crystal  space group  case  functional  remark  result  expt.
Hf-Rh-In compound Hf$_{4}$RhIn  P4/mmm  -  HSE06  -  calculated VBM–CBM gap 0.00 eV  -
scandium indium nitride Sc$_{2}$InN$_{3}$  P-3m1  -  r²SCAN  -  a-axis lattice constant 3.240 Å; cell length c 7.838 Å; density 5.752 g/cc; average nearest-neighbor distance 2.266 Å; shortest In–neighbor distance in the first coordination shell 2.318 Å; longest center-to-vertex distance in the In coordination polyhedron 2.318 Å  -
hafnium titanium molybdenum nitride HfTi$_{2}$MoN$_{4}$  P3m1  -  r²SCAN  -  enthalpy of formation -1.40 eV per atom  -
As$_{3}$BGaIn  Cm  -  r²SCAN-L  -  calculated E$_{g}$^dir 0.444 eV  -
GeLi$_{2}$MgTe$_{4}$  I-4  +2% equibiaxial strain in (001)  r²SCANh  -  calculated VBM–CBM gap 1.89 eV  -
GeO$_{8}$Sn$_{2}$Zr  I-4  -  HSE06  -  calculated VBM–CBM gap 4.01 eV  -
bismuth oxide Bi$_{4}$O$_{7}$  P-1  +1.5% equibiaxial strain in (100)  r²SCAN+D4  -  calculated E$_{g}$^dir 1.705 eV  unstrained Bi4O7 (P-1): band gap 1.82 eV (powder, UV-vis diffuse reflectance)
SeTe$_{2}$  P1  +1% equibiaxial strain in (001)  HSE06+D3  without LO-TO splitting  highest-frequency Γ mode without LO–TO splitting 198 cm-1  -
gallium aluminum antimonide Ga$_{2}$AlSb$_{3}$  I-4m2  uniaxial strain ∥ [100]: +2.4%  HSE06  -  calculated E$_{g}$^dir 0.888 eV  -
In$_{4}$SSn$_{2}$Te  I-4  -  PBEsol  -  isotropic shear modulus μ (Hill approximation) 15.64 GPa; Young's modulus (Voigt–Reuss–Hill average) 41.36 GPa; c$_{11}$ 50.93 GPa; c$_{12}$ 33.29 GPa; c$_{13}$ 31.75 GPa; c$_{33}$ 53.51 GPa  -
PdNi2  Fmmm  -  EAM (force field)  -  frequency of the highest optical mode at Γ in the computed cell 273.1 cm-1  -
CdZnSe2  P-4m2  +2% biaxial strain in the (001) plane  PBEsol  -  wavenumber of the lowest-lying optical phonon at the Brillouin zone centre (negative if imaginary) 52.66 cm-1  -
Sr-Ag-Hg compound Sr$_{2}$AgHg  Amm2  -  PET-OMAD-S (machine-learned potential)  -  volume 31.4 Å^3/atom  -
GeCl$_{4}$ (germanium(IV) chloride)  C2/c  3 GPa  HSE06+D3(BJ)  without LO-TO splitting  highest-frequency Γ mode without LO–TO splitting 475 cm-1  -
sodium silver lithium antimonide NaAgLiSb  P6$_{3}$mc  ε$_{biax}$ = +1% in the (0001) plane, all other strains zero  PBEsol0  -  calculated VBM–CBM gap 1.04 eV  -
Nb-Mo-Al compound Nb$_{2}$Mo$_{3}$Al  R-3m  -  r²SCAN+SOC  -  volume 16.7 Å^3/atom  -
ordered AlP$_{0.5}$Sb$_{0.5}$  P3m1  -  PBEsol  -  calculated E$_{g}$^dir 0.264 eV  -
Al3N2P  I-4m2  on the lattice of Ga3N2P  HISS  -  calculated E$_{g}$^dir 1.811 eV  -
lithium nickel phosphide LiNiP  P4/nmm  with the lattice vectors of RhNiP  PBEsol  -  electrical resistivity at 300 K 20.1 micro-ohm cm  -
Sc-Ta-Ru compound ScTa$_{2}$Ru$_{3}$  P4/mmm  with the lattice vectors of LaTa$_{2}$Ru$_{3}$  HISS  -  calculated VBM–CBM gap 0.00 eV  -
lithium calcium nitride LiCaN  Pnma  -  HSE12  -  calculated VBM–CBM gap 2.68 eV  -
Ba2CuSi  R3m  -  PBEsol  -  wavenumber of the lowest-lying optical phonon at the Brillouin zone centre (negative if imaginary) 54.75 cm-1; e-ph resistivity at 300 K (I ∥ ab) 66.18 micro-ohm cm; phonon-induced electrical resistivity in the c direction at 300 K 79.03 micro-ohm cm; EPC constant λ 0.541; 300 K electron mean free path 4.227 nm  -
rubidium potassium silver selenide RbKAg$_{2}$Se$_{2}$  P-3m1  -  r²SCAN  -  average electron effective mass 0.09 m_0  -
MgAg2SnSe3Te  Cm  -  r²SCAN+SOC  -  volume 28.9 Å^3/atom  -
lithium lanthanum aluminum oxide Li$_{2}$LaAlO$_{4}$  I-42m  -  HSE03  -  calculated VBM–CBM gap 6.32 eV  -
Fe-Rh-Pt compound FeRhPt$_{4}$  Amm2  with the lattice vectors of FeRhNi$_{4}$  HISS  -  calculated VBM–CBM gap 0.00 eV  -
CsK2I3  P-3m1  on the lattice of RbK2I3  HSE06+BSE  -  refractive index at λ = 589 nm from the Bethe–Salpeter equation 1.944  -
cesium hafnium nitride CsHf$_{2}$N$_{3}$  P-3m1  -  rSCAN  -  calculated VBM–CBM gap 1.24 eV  -
AlSbO4  Cmcm  -  PBEsol  without LO-TO splitting  highest-frequency Γ mode without LO–TO splitting 828 cm-1  -
ordered Sn$_{0.75}$Si$_{0.25}$  P-4m2  -  PBEsol  metallic, and in good metals electrons carry most of the heat; the lattice part leaves out scattering by electrons, so may be too high  directionally averaged lattice thermal conductivity κ$_{L}$ at 300 K 15.46 W/m-K; phonon thermal conductivity perpendicular to the c-axis at 300 K 16.32 W/m-K; κ$_{ph}$ ∥ c at 300 K 13.75 W/m-K; isotropic average of the lattice thermal conductivity tensor at 300 K in the absence of isotopic disorder 16.34 W/m-K  -
Mo2RhIr  Pmmm  -  LDA  -  volume 14.2 Å^3/atom  -
MgGeO$_{3}$ (magnesium metagermanate)  P2$_{1}$/m  -  r²SCAN+D3(BJ)  -  harmonic mean of the directional hole effective masses 3.492 m_0  -